PaSr3Na2S6 (space group C2/m, monoclinic) was studied in r2SCAN+rVV10, where its magnetization equals 0.039 T. Ba12MgAu6 (space group Im-3) was studied in r²SCAN, where its magnetization equals 0.011 T and its spin polarisation at the Fermi level equals 9 %. WFe3 (space group Fm-3m) was studied in r²SCAN, where its magnetization equals 1.50 T and its spin polarisation at the Fermi level equals 30 %. Within r2SCAN+U, gamma-CoV2O6 (space group P-1) is found to have a magnetization of 0.35 T. In the lab, it shows a saturation moment per atom of 0.3556 μB (single crystal, in a saturating field, magnetisation). Within r²SCAN, MoGd2Ra3O9 (space group P-3m1, trigonal) is found to have a magnetization of 0.66 T. Within r²SCAN, PtFe5Ti6 (space group Cmmm, orthorhombic) is found to have a magnetization of 0.18 T and a spin polarisation at the Fermi level of -5 %. Within r2SCAN+rVV10, UCr2K2Se6 (space group C2/m, monoclinic) is found to have a magnetization of 0.32 T. Within r2SCAN+U+rVV10, CrBiO4 (space group P2/c, monoclinic) is found to have a magnetization of 0.13 T and a spin polarisation at the Fermi level of 96 %. Within r²SCAN, Mg2Ni (space group I4/mmm) is found to have a magnetization of 0.078 T and a spin polarisation at the Fermi level of -9 %. Y2CoCrO6 (space group P21/c) was studied in r2SCAN+U, where its magnetization equals 0.33 T. Co7Ni2 (space group P-31m) was studied in r²SCAN, where its magnetization equals 1.72 T and its spin polarisation at the Fermi level equals -71 %. Within r²SCAN, Zr4V3Mn5 (space group Amm2) is found to have a magnetization of 0.28 T and a spin polarisation at the Fermi level of -14 %. In2Ba6N (space group Fm-3m, cubic) was studied in r²SCAN, where its magnetization equals 0.091 T and its spin polarisation at the Fermi level equals -59 %. Pt2Pd8Mg (space group C2/m, monoclinic) was studied in r²SCAN, where its magnetization equals 0.090 T and its spin polarisation at the Fermi level equals -19 %. PuCrCsS3 (space group Cmcm, orthorhombic) was studied in r2SCAN+rVV10, where its magnetization equals 0.63 T and its spin polarisation at the Fermi level equals 100 %. Within r²SCAN, Ba2CaMnN4 (space group Pbca) is found to have a magnetization of 0.083 T and a spin polarisation at the Fermi level of 100 %.